Simulation summary

With MS0, we obtain for AlAsO4 (I41/amd) a mean atomic volume of 9.9 Å3/atom. In the lab, AlAsO4 (P3121) shows a volume of 13.68 Å³/atom (diffraction).
Calculations on Ga8As7Sb (P-4m2) (on the lattice of In8As7Sb) with r²SCANh yield a calculated energy band gap of 0.16 eV.
Calculations on FrCdCl3 (#194) with DFT (r2SCAN) yield a static k value of 8.3.
Calculations on Fr2Na3BrCl4 (#8) with hybrid DFT (HSE06) yield a calculated energy band gap of 5.54 eV.
With DFT (PBEsol), we obtain for Ti2TaWC4 (#10) an elastic Debye temperature θD of 702.7 K.
Calculations on Ti3Sb (#221) with rev-vdW-DF2 yield a mean atomic volume of 17.6 Å3/atom. As measured, Ti3Sb (Pm-3n) has a volume of 17.76 Å³/atom (diffraction).
Calculations on Y2Se2Te (#71) with DFT (LDA) yield a bulk modulus B of 44 GPa.
With PET-MAD-S 1.6+D3(BJ) (machine-learned potential), we obtain for Sb4TeSe5 (#8) a bulk modulus B of 36 GPa.
Calculations on CaPd2As2P2 (#71) with DFT (r2SCAN) (remark: doubtful: the cell and its end members may not have kept one structure) yield a CaPd2P4–CaPd2As4 mixing energy (I4/mmm endmembers as reference) of 29.38 meV/atom.
Calculations on Mg2La2Ag3AuIn2 (#5) with BLYP (remark: doubtful: it includes the strain energy of another functional's geometry) yield a ΔEf of -0.39 eV atom⁻¹.
Calculations on LiHSe (Cc) (-0.8% uniaxial strain along [001]) with hybrid DFT (HSE06) yield a calculated energy band gap of 3.82 eV.
With PET-OMat-S (machine-learned potential), we obtain for NaGeAs (R3m) a C44 of 12.74 GPa, a Voigt-Reuss-Hill Poisson ratio ν_VRH of 0.246, a longitudinal sound velocity vl (polycrystalline) of 3.945 km/s, a shear sound speed (polycrystalline) of 2.291 km/s and an elastic Debye temperature θD of 261.1 K.
With DFT (r2SCAN), we obtain for Pb2SeTe (#166) (biaxial ε∥ = -3%, (0001) plane) (remark: without LO-TO splitting) a maximum zone-center phonon frequency (no LO-TO splitting) of 148 cm^-1.
Calculations on HgZn3SeTe3 (#160) (at 2 gigapascals) with DFT (PBEsol) yield a mean atomic volume of 27.0 Å3/atom.
With PET-OMAD-S (machine-learned potential), we obtain for CdCu6In (P-6m2) a C44 of 40.55 GPa, a Voigt-Reuss-Hill Poisson ratio ν_VRH of 0.357, a longitudinal sound velocity vl (polycrystalline) of 4.369 km/s, a shear sound speed (polycrystalline) of 2.062 km/s and an elastic Debye temperature θD of 290.1 K.
With hybrid DFT (HSE06), we obtain for Li2SiS3 (Cmc21) (at 4 GPa) a calculated energy band gap of 4.16 eV.
Calculations on KNbF6 (#225) with DFT (PBEsol) (remark: without LO-TO splitting) yield a maximum zone-center phonon frequency (no LO-TO splitting) of 670 cm^-1.
Calculations on ZrPb2S5Se (#156) (cell parameters taken from ZrSn2S5Se) with r²SCAN+D3(BJ) yield a lowest optical phonon frequency at Γ (imaginary shown as negative) of 18.80 cm^-1.
Calculations on In4AlSbP4 (#44) with DFT (LDA) yield a calculated energy band gap of 0.62 eV.
Calculations on HfZrTi2Si4 (#6) with DFT (r2SCAN) yield a ΔEf of -0.85 eV atom⁻¹.
With hybrid DFT (HSE06), we obtain for Sc2CoAg (#123) (at 1.5 gigapascals) a DOS near EF (about ±0.2 eV) of 0.476 states/eV per atom, a spin polarisation in the vicinity of the Fermi level of 16.80 % and a largest on-site spin moment of 1.752 μ_B.
Calculations on V2Ga (I4/mmm) with PET-OMAD-S (machine-learned potential) yield a C44 of 80.95 GPa, a Voigt-Reuss-Hill Poisson ratio ν_VRH of 0.322, a longitudinal sound velocity vl (polycrystalline) of 5.873 km/s, a shear sound speed (polycrystalline) of 3.010 km/s and an elastic Debye temperature θD of 421.5 K.
Calculations on cubic YOH (#216) with r²SCAN+D3(BJ) yield a highest Γ-point phonon frequency of the simulation cell of 1103 cm^-1.
With PET-OMAD-S (machine-learned potential), we obtain for Ca3BeN2O (P4/mmm) a Hill shear modulus of 48.40 GPa, a VRH Young's modulus of 124.1 GPa, a C11 of 181.3 GPa, a C12 of 41.96 GPa, a C13 of 46.86 GPa and a C33 of 224.4 GPa.
Calculations on tetragonal KN3 with hybrid DFT (HSE06) (remark: doubtful: it includes the strain energy of another functional's geometry) yield a ΔEf of -0.10 eV atom⁻¹. Experimentally, KN3 (I4/mcm) has a formation enthalpy of -0.33 kcal/mol.
Calculations on RaInO6I (#149) with DFT (LDA) yield a Hill shear modulus of 34.50 GPa, a VRH Young's modulus of 91.79 GPa, a C11 of 171.7 GPa, a C12 of 98.61 GPa and a C13 of 55.24 GPa.
With DFT (PBEsol), we obtain for NiPdAu2In8 (#139) a lowest optical phonon frequency at Γ (imaginary shown as negative) of 61.10 cm^-1.
With DFT (r2SCAN), we obtain for Sn3GeSi2 (Imm2) a mean atomic volume of 27.7 Å3/atom.
Calculations on SnHfO4 (Pmmm) (on the lattice of SnGeO4) with DFT (r2SCAN) yield a lowest optical phonon frequency at Γ (imaginary shown as negative) of -154.7 cm^-1.
Calculations on HfZr3Ge2N2 (#156) (cell parameters taken from HfZr3Sn2N2) with mBEEF (remark: doubtful: the cell isn't fully relaxed) yield a DOS near EF (about ±0.2 eV) of 0.414 states/eV per atom.
With MACE-MPA-0 (machine-learned potential), we obtain for Sc2Si2Se7 (#12) a mean atomic volume of 27.3 Å3/atom.
Calculations on AsSeCl (#11) with MACE-MPA-0+D3(BJ) (machine-learned potential) (remark: without LO-TO splitting) yield a maximum zone-center phonon frequency (no LO-TO splitting) of 269 cm^-1.